Computed values

Crystal, Symmetry, Case, Functional, Remark, Result, experiment
trigonal Ni2In3, P-3m1, +1.5% uniaxial strain parallel to [11-20], r2SCAN, -, mean transverse strain -0.427 %, -
monoclinic AlNbO4, -, -, evGW0@PBEsol, -, calculated smallest direct gap 6.473 eV, -
orthorhombic V5B6, Cmmm, -, r2SCAN, -, lattice constant a 2.967 Å; lattice constant b 21.15 Å; lattice constant c 3.034 Å; density 5.576 g/cm³; mean distance to the nearest neighbour 1.974 Å; shortest distance from V to its first shell of neighbours 2.208 Å, "a = 2.974 Å (quoted experiment, on the paper's own axes)"
tetragonal Mn2RuGaN, P4/mmm, -, TPSS, -, density of states within about 0.2 eV of the Fermi level 0.844 states/eV per atom; spin polarisation near the Fermi level -31.42 %; largest spin moment on one atom 2.614 μB, -
orthorhombic Sc7Ni2Te2, Imm2, -, r2SCAN, doubtful: it includes the strain energy of another functional's geometry, energy of formation -0.7 eV per atom, -
orthorhombic Zr2NbSb, Ama2, -, r2SCAN, -, density 7.927 g/cm³; mean distance to the nearest neighbour 2.812 Å; lattice constant a 5.494 Å; lattice constant b 7.879 Å; lattice constant c 7.686 Å; mean distance from the Zr site to its 14 nearest neighbours 3.201 Å, -
tetragonal La4SnSe3, I4/mmm, -2.25% uniaxial strain parallel to [110], HSE06, -, calculated band gap 0.0 eV, -
trigonal Rb2AgCrI6, P-3m1, "AFM, alternating (10-11) planes", HSE06, -, net moment 0.0 μB per atom, -
rhombohedral In4SnSe8, R3m, "+3% uniaxial deformation along [1-100], cell otherwise fixed", r2SCAN, -, calculated band gap 0.0 eV, -
tetragonal TaRh, P4/mmm, -, PET-OMat-S (machine-learned potential), -, bulk modulus 226 GPa, -
tetragonal Co2NiGa3, P4/mmm, -1% (001) biaxial strain, MACE-MPA-0 (machine-learned potential), doubtful: it relaxed to a cell whose proportions differ from the given one's by over 8%, "energy relative to the unstrained cell 1.112 meV/atom; mean in-plane stress, positive in tension -1.419 GPa", -
rhombohedral GdScP2, R-3m, -, r2SCAN, -, volume 21 Å³ per atom, -
baddeleyite-type TiO2, P21/c, +1% uniaxial strain parallel to [010], HSE06, -, calculated band gap 3.8 eV, unstrained TiO2 (phase not stated): band gap 3.2 eV
triclinic TiTeSe4O12, P-1, -, PBEsol, -, volume 15 Å³ per atom, -
trigonal Sc2CuInO5, P3m1, -, r²SCAN+rVV10, -, volume 12 Å³ per atom, -
Ta3MgN, Cmcm, -, MACE-MPA-0 (machine-learned potential), -, bulk modulus 166 GPa, -